Computed values

HfMoSb in I4/mmm by HSE06 => elastic constant C33 241.7 GPa, elastic constant C44 27.26 GPa, Poisson's ratio (Hill average) 0.306
Ti10Sn7 in P-31m by PBEsol => elastic constant C33 218.6 GPa, elastic constant C44 54.79 GPa, Poisson's ratio (Hill average) 0.286, longitudinal speed of sound in a polycrystal 5.311 km/s, transverse speed of sound in a polycrystal 2.909 km/s, elastic Debye temperature 364.4 K
CuInSe2 (copper indium diselenide) in No. 121 by PBEsol => elastic constant C33 31.01 GPa, elastic constant C44 4.48 GPa, Poisson's ratio (Hill average) 0.324 [experimental value: CuInSe2 (I-42d): Poisson's ratio = 0.35 (polycrystal, 295 K, from pulse-echo speeds of sound)]
ScNb2Si2 in No. 127 by PBEsol => elastic constant C33 293.2 GPa, elastic constant C44 134.9 GPa, Poisson's ratio (Hill average) 0.209, longitudinal speed of sound in a polycrystal 7.458 km/s, transverse speed of sound in a polycrystal 4.523 km/s, elastic Debye temperature 589.1 K
SrMgPt2Sn in No. 119 by PBEsol => elastic constant C33 148.9 GPa, elastic constant C44 29.83 GPa, Poisson's ratio (Hill average) 0.363, longitudinal speed of sound in a polycrystal 3.679 km/s, transverse speed of sound in a polycrystal 1.704 km/s, elastic Debye temperature 204.4 K
Ge5C3 in No. 121 by BEEF-vdW => elastic constant C33 213.7 GPa, elastic constant C44 124.0 GPa, highest zone-centre vibration of the computed cell 617.8 cm⁻¹, Poisson's ratio (Hill average) 0.167, Vickers hardness (empirical estimate) 15.23 GPa, longitudinal speed of sound in a polycrystal 6.714 km/s
V8Ga2C3N3 in No. 164 by PBEsol => elastic constant C33 401.2 GPa, elastic constant C44 160.3 GPa, Poisson's ratio (Hill average) 0.240
Ta6Nb in No. 148 by PBEsol => elastic constant C33 299.1 GPa, elastic constant C44 63.35 GPa, Poisson's ratio (Hill average) 0.355, longitudinal speed of sound in a polycrystal 4.288 km/s, transverse speed of sound in a polycrystal 2.033 km/s, elastic Debye temperature 261.5 K
Ba4CuZn in No. 123 by PBEsol => elastic constant C33 26.67 GPa, elastic constant C44 8.48 GPa, Poisson's ratio (Hill average) 0.236, longitudinal speed of sound in a polycrystal 2.510 km/s, transverse speed of sound in a polycrystal 1.475 km/s, elastic Debye temperature 144.1 K
MgSc4AgZn2 in R-3m by PBEsol => elastic constant C33 151.2 GPa, elastic constant C44 31.51 GPa, Poisson's ratio (Hill average) 0.289, longitudinal speed of sound in a polycrystal 5.105 km/s, transverse speed of sound in a polycrystal 2.782 km/s, elastic Debye temperature 344.3 K
ordered Hf0.5Ti1.5Al in No. 164 by HSE06 => elastic constant C33 236.4 GPa, elastic constant C44 82.76 GPa, Poisson's ratio (Hill average) 0.239
La6AgGa in No. 139 by PBEsol => elastic constant C33 38.75 GPa, elastic constant C44 32.47 GPa, Poisson's ratio (Hill average) 0.280, longitudinal speed of sound in a polycrystal 2.958 km/s, transverse speed of sound in a polycrystal 1.637 km/s, elastic Debye temperature 175.1 K
Ti3Co2Cu3 in P-62m by PBEsol => elastic constant C33 224.2 GPa, elastic constant C44 68.16 GPa, Poisson's ratio (Hill average) 0.314, longitudinal speed of sound in a polycrystal 5.946 km/s, transverse speed of sound in a polycrystal 3.096 km/s, elastic Debye temperature 438.9 K
Ti4NiAg in No. 123 by PBEsol => elastic constant C33 168.2 GPa, elastic constant C44 85.32 GPa, Poisson's ratio (Hill average) 0.314, longitudinal speed of sound in a polycrystal 5.810 km/s, transverse speed of sound in a polycrystal 3.026 km/s, elastic Debye temperature 405.4 K
La3IrNi2Sn3 in No. 189 by PBEsol => elastic constant C33 169.5 GPa, elastic constant C44 58.86 GPa, Poisson's ratio (Hill average) 0.287, longitudinal speed of sound in a polycrystal 4.243 km/s, transverse speed of sound in a polycrystal 2.317 km/s, elastic Debye temperature 275.4 K
CaRuIrSi2 in I-4m2 by PBEsol => elastic constant C33 198.7 GPa, elastic constant C44 72.18 GPa, Poisson's ratio (Hill average) 0.259, longitudinal speed of sound in a polycrystal 5.659 km/s, transverse speed of sound in a polycrystal 3.226 km/s, elastic Debye temperature 419.1 K